Ni2(OH)3Br (P21/m) by GGA-PBE => largest local moment 1.53 μ_B, saturation magnetic polarisation J_s 0.00 T, FM stabilisation energy against the most favourable competing order -16 meV per magnetic atom
ordered Rb₀.₅Na₀.₅FeO₂ (No. 40) by GGA-PBE => atomic volume 16.2 A^3/atom
BiNa₂As (No. 14) by r2SCAN+rVV10 => computed bandgap 0.33 eV
Cd₂Lu₁₅Na₁₅O₃₂ (No. 5) by HSE => ΔE_f -2.75 eV per atom
Ni₂CoTa₂ (No. 139) by r²SCAN => computed bandgap 0.00 eV
VFeSbO₆ (No. 102) by r2SCAN+U => ΔE_f -1.96 eV per atom
WV₃B₄ (No. 25) by GGA-PBE => ΔE_f -0.76 eV per atom
BaZnO2 (I-42d) by r²SCAN => atomic volume 15.8 A^3/atom; vs experiment: BaZnO2 (P3121): volume 17.00 Å³/atom (diffraction)
Fe₅Co₄Ge₃O₁₆ (No. 5) by HSE => ΔE_f -1.65 eV per atom
Heusler GaTaRu₂ by r²SCAN => ΔE_f -0.65 eV per atom
IrEuSb (No. 109) by r²SCAN => shear modulus 18 GPa, E-modulus 50 GPa
AlCeSi₂ (No. 164) by r²SCAN => atomic volume 20.9 A^3/atom
UOI₄ (No. 87) by HSE => computed bandgap 1.24 eV
AlGaGd (No. 194) by r²SCAN => density 6.44 g/cm3, ΔE vs. competing phases 31 meV atom⁻¹, atomization energy per atom 4.11 eV per atom, N(E_F) 0.41 per eV per atom
Ir₃Gd (No. 166) by r²SCAN => largest local moment 7.06 μ_B, saturation magnetic polarisation J_s 1.14 T, unsigned degree of spin polarisation at E_F 4 %, FM stabilisation energy against the most favourable competing order 6 meV per magnetic atom
CdTe₂ (No. 205) by HSE => computed bandgap 1.06 eV; vs experiment: CdTe2 (Pa-3): band gap 1.08 eV (film, indirect gap)